Computed values

Ag2In2SeTe3 (space group C2) was studied in AM05, where its ΔH_f equals -0.2 eV/atom. HfTi5In6 (space group Immm) was studied in r2SCAN meta-GGA, where its ΔH_f equals -0.3 eV/atom. orthorhombic Ge1 La1 Pt1 Si1 (space group Amm2) was studied in DFT (PBEsol), where its ΔH_f equals -1.0 eV/atom. Within PET-OMat-S (machine-learned potential), trigonal Al4 Fe3 Mn2 (space group P-3m1) is found to have a ΔH_f of -0.2 eV/atom. Within r2SCAN meta-GGA, monoclinic S2 Se2 Sn3 Ta1 Te4 (space group Pm) (remark: doubtful: it includes the strain energy of another functional's geometry) is found to have a ΔH_f of -0.4 eV/atom. Within r2SCAN+D3(BJ)-ATM, orthorhombic Mg4 Se1 Te7 Zn4 (space group Pmm2) is found to have a ΔH_f of -0.8 eV/atom. orthorhombic Co1 Mo1 Ni2 Si5 (space group Imm2) was studied in SevenNet-0 (machine-learned potential), where its ΔH_f equals -0.4 eV/atom. Within HSE06 hybrid DFT, Rb2AgBiCl6 (space group I4/m) is found to have a ΔH_f of -1.4 eV/atom. trigonal Ca1 Sn2 Te3 (space group P-3m1) was studied in SOGGA (remark: doubtful: it includes the strain energy of another functional's geometry), where its ΔH_f equals -0.7 eV/atom. tetragonal Cu8 V1 (space group I4/mmm) was studied in r2SCAN meta-GGA (remark: not the ground state), where its ΔH_f equals 0.1 eV/atom. orthorhombic C1 N2 Nb1 W2 (space group Amm2) was studied in WC (remark: doubtful: it includes the strain energy of another functional's geometry), where its ΔH_f equals -0.7 eV/atom. Within r2SCAN+rVV10, monoclinic I6 Sn1 Sr2 (space group C2/m) (remark: doubtful: it includes the strain energy of another functional's geometry) is found to have a ΔH_f of -1.7 eV/atom. Within N12, Cd2Zn3S4Se (space group I-4m2) (remark: doubtful: it includes the strain energy of another functional's geometry) is found to have a ΔH_f of -0.6 eV/atom. Within PET-OMat-S (machine-learned potential), orthorhombic Cd2 Mg1 Sc3 Ta3 (space group Fmm2) is found to have a ΔH_f of 0.0 eV/atom. Within DFT (PBEsol), InGa3Al2P3Sb2As (space group P1) is found to have a ΔH_f of -0.2 eV/atom. MgCdSeTe (space group Cc) was studied in r2SCAN meta-GGA, where its ΔH_f equals -1.0 eV/atom. orthorhombic Ga2 Mg1 Zn6 (space group Immm) was studied in r2SCAN meta-GGA, where its ΔH_f equals 0.0 eV/atom. Within r2SCAN meta-GGA, monoclinic O1 S5 W2 (space group C2/m) is found to have a ΔH_f of -0.5 eV/atom. monoclinic Au4 In1 Pd1 (space group C2/m) was studied in DFT-LDA (remark: doubtful: it includes the strain energy of another functional's geometry), where its ΔH_f equals -0.2 eV/atom. Within DFT (PBEsol), LiNbO3-type MgTiO3 (space group R3c) is found to have a ΔH_f of -3.0 eV/atom. Experimentally, MgTiO3 (R-3) has a formation enthalpy of -1570 kJ/mol (298 K, Kubaschewski's thermochemical tables). Within DFT-LDA, Bi4MoWO12 (space group C2) (remark: doubtful: it includes the strain energy of another functional's geometry) is found to have a ΔH_f of -2.0 eV/atom. Within r2SCAN+rVV10, Ta2MoFe (space group Fm-3m) (remark: doubtful: it includes the strain energy of another functional's geometry) is found to have a ΔH_f of -0.1 eV/atom. rhombohedral Co3 Mn3 Si2 (space group R3m) was studied in HSE06 hybrid DFT (remark: doubtful: it includes the strain energy of another functional's geometry), where its ΔH_f equals -0.3 eV/atom. orthorhombic Al1 V5 (space group Cmmm) was studied in PET-MAD-S 1.6 (machine-learned potential), where its ΔH_f equals -0.1 eV/atom. orthorhombic Ca1 Ga6 Ni3 Pd1 (space group Amm2) was studied in PET-OMat-S (machine-learned potential), where its ΔH_f equals -0.4 eV/atom. monoclinic Nb1 S3 Se2 Te1 W2 (space group Cm) was studied in r2SCAN+D3(BJ), where its ΔH_f equals -0.8 eV/atom. Within r2SCAN meta-GGA, monoclinic Hf2 In1 Ru4 Sc1 (space group P2/m) is found to have a ΔH_f of -0.6 eV/atom. Within DFT (PBEsol), tetragonal Ba1 O6 Sr1 Ta1 Y1 (space group I-4) is found to have a ΔH_f of -3.3 eV/atom. Within r2SCAN meta-GGA, orthorhombic As2 Ga1 In4 Sb3 (space group Imm2) is found to have a ΔH_f of -0.3 eV/atom. Mg8RuRh3Ir2Au2 (space group Pm) was studied in DFT (PBEsol), where its ΔH_f equals -0.3 eV/atom. monoclinic Co1 Ni2 Sn4 (space group C2/m) was studied in WC (remark: doubtful: it includes the strain energy of another functional's geometry), where its ΔH_f equals -0.1 eV/atom. trigonal As1 P1 Sb2 Zr4 (space group P-3m1) was studied in HSE06 hybrid DFT (remark: doubtful: it includes the strain energy of another functional's geometry), where its ΔH_f equals -1.2 eV/atom.